At the MACE-MPA-0 (machine-learned potential) level, MgSe2 (P-3m1) (remark: doubtful: it includes the strain energy of another functional's geometry) shows a total energy with respect to the Pa-3 structure of 422.2 meV per atom.

At the GGA-PBEsol level, MgTaAu6 (P4/mmm) shows a density of 16.76 g/cm^3, a mean distance to the closest neighbouring atom of 2.876 angstrom, a cell parameter a of 4.082 angstrom, a lattice constant c of 8.248 angstrom and an avg. NN distance at the Au site (12 neighbors) of 2.896 angstrom.

At the SOGGA level, CeNi3B2 (P6/mmm) shows a near-Fermi-level density of states (DOS, window half-width ≈ 0.2 eV) of 1.356 states/eV per atom.

According to DFT-LDA, Ge4SSe2Te (P2/m) (at 3 GPa) has an average volume per atom of 20.8 Å^3/atom.

At the PET-OMAD-S (machine-learned potential) level, SnPb4S2Te3 (I4mm) (+0.8% biaxial strain in the (001) plane) shows an average volume per atom of 30.5 Å^3/atom.

At the GGA-PBEsol level, VRe2 (Fd-3m) shows a near-Fermi-level density of states (DOS, window half-width ≈ 0.2 eV) of 1.232 states/eV per atom, a spin polarisation of the electronic states near the Fermi level of -4.68 %, a shear modulus (VRH average) of 92.44 GPa, a Hill-averaged Young's modulus of 249.6 GPa, an elastic tensor component C11 of 353.6 GPa and an elastic tensor component C12 of 239.5 GPa.

At the WC level, LaAgGa2Al (I-4m2) shows a near-Fermi-level density of states (DOS, window half-width ≈ 0.2 eV) of 0.266 states/eV per atom.

According to DSH, C4H5N3O2 (P1) (-1.5% uniaxial strain along [100]) has a calculated min. direct gap of 5.150 eV.

At the DFT-LDA level, C6H2Br2N2O (P2_12_12_1) (at 4 GPa) shows a CBM effective mass of 3.22 m_0.

According to PBEsol+DMFT, Mo3GeSi5 (I4mm) (-1% biaxial strain in the (110) plane) has a largest paramagnetic-state d-shell local moment at long times of 0.000 μB, a maximum instantaneous local moment of a d shell of 1.678 μB and a quasiparticle mass renormalization of 1.055.

At the r²SCAN level, Ti2Co3Al3 (P4mm) shows a calculated E_gap of 0.00 eV.

According to MACE-MPA-0 (machine-learned potential), Rb4CdZnSn2 (C2/m) has an average volume per atom of 41.4 Å^3/atom.

At the r²SCAN level, SmSc2O4Cl (P4/mmm) shows an average volume per atom of 15.4 Å^3/atom.

According to GGA-PBEsol, TiNbN2 (P4/mmm) (-1.6% biaxial strain in the (001) plane) has a near-Fermi-level density of states (DOS, window half-width ≈ 0.2 eV) of 0.443 states/eV per atom, a mean Fermi speed of 7.986 10⁵ m/s and an average in-plane stress (σxx + σyy)/2 (tensile > 0) of -12.67 GPa.

According to rVV10, C6H8N2O2 (P2_1/c) (-1.2% biaxial strain in the (001) plane) has an average volume per atom of 8.4 Å^3/atom. Experimentally, unstrained C6H8N2O2 (P21/c) has a volume of 9.31 Å³/atom (293 K, diffraction).

According to GGA-PBEsol, TiRh (P4/mmm) (+3% uniaxial strain along [001]) (remark: doubtful: the average over energy may be far from the value at the Fermi level itself, and can even change the other way) has a near-Fermi-level density of states (DOS, window half-width ≈ 0.2 eV) of 1.208 states/eV per atom.

According to r2SCAN+rVV10, ScHSSe (Cmc2_1) (remark: doubtful: it includes the strain energy of another functional's geometry) has an E_f of -1.34 eV/atom.

At the TPSS level, SrCaZr2O6 (P4/mmm) shows a calculated E_gap of 3.46 eV.

At the HSE level, Pb3SeTe2 (Cmmm) shows a calculated E_gap of 0.00 eV.

According to AM05, SnSi5 (P-3m1) has a near-Fermi-level density of states (DOS, window half-width ≈ 0.4 eV) of 0.213 states/eV per atom.

According to GGA-PBEsol, LiNbO3-type ZnGeO3 (R3c) has an average volume per atom of 9.6 Å^3/atom.

According to r²SCAN, ZrTiMn2Co2 (C222_1) (remark: doubtful: it includes the strain energy of another functional's geometry) has a ΔE relative to the P-4m2 configuration of -41.78 meV per atom.

At the AM05 level, VAu6Ni (P4/mmm) shows a near-Fermi-level density of states (DOS, window half-width ≈ 0.4 eV) of 1.021 states/eV per atom and a maximum local spin moment of 2.380 μB.

According to rev-vdW-DF2, In4S2Se3Te (Pm) (remark: without LO-TO splitting) has a maximum zone-center phonon frequency (no LO-TO splitting) of 284 cm⁻¹.

According to r2SCAN+D3(BJ), C8H16N2O8S2 (P-1) (-1.5% uniaxial strain along [001]) (remark: doubtful) has a CBM effective mass of 3.99 m_0.

At the r2SCAN+rVV10 level, Al4N2PSb (Cm) (on the lattice of Ga4N2PSb) shows a near-Fermi-level density of states (DOS, window half-width ≈ 0.2 eV) of 0.220 states/eV per atom.

According to GGA-PBEsol, Cu3Pt2Ni (P3m1) has an average volume per atom of 12.7 Å^3/atom.

According to HISS, C10H4Br4N2 (Cc) (at 6 GPa) has a CBM effective mass of 1.96 m_0.

At the HSE06+D3 level, C7H3F2N (P2_1/m) (at 1.5 GPa) shows a calculated min. direct gap of 4.402 eV and a hole effective mass (harmonic mean over directions) of 2.599 m_0.

At the PET-MAD-S 1.6+D3(BJ) (machine-learned potential) level, HfZrTi2S4Se4 (C2/m) (at 1 GPa) shows an average volume per atom of 21.5 Å^3/atom.

At the r²SCAN level, Cd3MgS3Se (Amm2) shows an average volume per atom of 25.6 Å^3/atom.

At the r²SCAN level, Os5Ir (Amm2) shows a near-Fermi-level density of states (DOS, window half-width ≈ 0.2 eV) of 0.554 states/eV per atom.